Computed values

We ran rev-vdW-DF2 on W₃N₈ (Cmmm) (biaxial ε∥ = +1%, (100) plane) and found that its density of states within about 0.4 eV of the Fermi energy is 0.608 states/eV per atom.
We ran GGA-PBE on Ga₃Co (P4₂/mnm) (-1% uniaxial strain parallel to [001]) (remark: doubtful: the average over energy may be far from the value at the Fermi level itself, and can even change the other way) and found that its density of states within about 0.4 eV of the Fermi energy is 0.380 states/eV per atom.
When Bi₄O₃Te₃ (C2) is calculated with PBE+D3(BJ) (remark: without LO-TO splitting), the top zone-centre optical mode is 409 1/cm.
We ran GGA-PBE on LaY3Mn4Si4 (P4mm) and found that its largest local spin magnetic moment μ_spin is 2.030 μB.
We ran GGA-PBEsol on Mg3Sb2 (P-3m1) (+1% biaxial strain in the (11-20) plane) and found that its total energy per atom referenced to zero strain is 1.241 meV/atom and its average of the two in-plane principal stresses (tension taken as positive) is 0.766 GPa.
When GaCuO₂ (R3m) is calculated with PBE+D3(BJ), the density of states within about 0.2 eV of the Fermi energy is 0.345 states/eV per atom and the average Fermi velocity is 1.853 10⁵ m/s.
When ordered Sn₀.₅Ge₀.₅Te (P4/mmm) (biaxial ε∥ = +2%, (001) plane) is calculated with GGA-PBE, the volume is 31.3 A^3/atom.
When SnP (I4mm) (-3% biaxial strain in the (001) plane) is calculated with GGA-PBE, the out-of-plane strain normal to (001) is 2.461 %.
When Pt₃Se₄Te₂ (P3m1) is calculated with SevenNet-0 (machine-learned potential) (remark: doubtful: it includes the strain energy of another functional's geometry), the formation energy from the elements is -0.37 eV atom⁻¹.
As measured, unstrained ZrBaO3 (Pm-3m) has a volume of 14.73 Å³/atom (diffraction). When cubic perovskite ZrBaO₃ (+2.4% uniaxial strain parallel to [111]) is calculated with DFT-LDA, the volume is 14.6 A^3/atom.
We ran GGA-PBEsol on V₂YLaO₈ (I4̄m2) (+1.12% [110]/[001] shear strain) and found that its mean nearest-neighbor separation is 1.822 Å, its minimum first-shell distance around O is 1.709 Å and its longest O–X distance (X = first-shell neighbor) is 1.717 Å.
We ran PBE+U on GaCoTl₂F₇ (Imma) and found that its lattice parameter along the a axis is 7.763 Å, its unit-cell parameter b is 10.77 Å and its c lattice constant is 8.412 Å.
When ordered Hf₀.₅Zr₀.₅O₂ (P4̄m2) (uniaxial ε_[110] = +3%, ε⊥ = 0) is calculated with PET-OMat-S+D3(BJ) (machine-learned potential), the total energy per atom referenced to zero strain is 14.01 meV/atom and the uniaxial stress (tension positive) is 13.10 GPa.
When CrNi₃Na₃O₈ (R3̄m) is calculated with PBE+U, the lattice parameter along the a axis is 5.929 Å and the c lattice constant is 16.36 Å.
When PdSeS (Pca2₁) (biaxial ε∥ = +1.6%, (001) plane) is calculated with rev-vdW-DF2, the out-of-plane strain normal to (001) is -5.194 %.
When Li7TaSe6 (R3) is calculated with MACE-MPA-0 (machine-learned potential), the G_Hill is 14.76 GPa, the modulus of elasticity (Hill average) is 38.71 GPa, the elastic stiffness c11 is 51.59 GPa, the elastic stiffness c12 is 28.32 GPa, the elastic stiffness c13 is 22.23 GPa and the elastic stiffness c33 is 58.95 GPa.
We ran GGA-PBE on WCrN₂ (P3̄m1) (uniaxial ε_[0001] = +2%, ε⊥ = 0) (remark: doubtful) and found that its density of states within about 0.2 eV of the Fermi energy is 0.671 states/eV per atom, its average Fermi velocity is 4.553 10⁵ m/s, its total energy per atom referenced to zero strain is 8.622 meV/atom and its uniaxial stress (tension positive) is 14.74 GPa.
In the lab, TaBiBa2O6 (R-3) shows a band gap of 3.2 eV (film, 40 nm, optical absorption). We ran GGA-PBEsol on TaBiBa₂O₆ (R3̄) (biaxially strained by +3% in the (101̄0) plane, cell otherwise fixed) and found that its calculated VBM–CBM gap is 2.49 eV.
When TiHfPb₂O₆ (I4/m) is calculated with GGA-PBE, the formation energy from the elements is -2.44 eV atom⁻¹.
When In₈TeSSe₆ (R3m) is calculated with PBE+D3(BJ), the lowest q = 0 optical phonon frequency ν_opt (minus sign if imaginary) is 38.13 1/cm.
We ran GGA-PBE on In4Al4As7Sb (Pm) (remark: doubtful: the gap is so narrow that the bands may be inverted) and found that its hole effective mass mh* harmonically averaged over directions is 0.075 m_0.
We ran MACE-MPA-0 (machine-learned potential) on Al₂BiScO₆ (R3) and found that its volume is 10.8 A^3/atom.
When ordered InP₀.₅As₀.₅ (I4̄2d) (biaxial ε∥ = +1.6%, (100) plane) is calculated with PET-MAD-S 1.6+D3(BJ) (machine-learned potential), the total energy per atom referenced to zero strain is 3.075 meV/atom and the average of the two in-plane principal stresses (tension taken as positive) is 1.141 GPa.
We ran r²SCAN on paraelectric hexagonal GaYO₃ and found that its calculated lowest direct bandgap is 3.529 eV.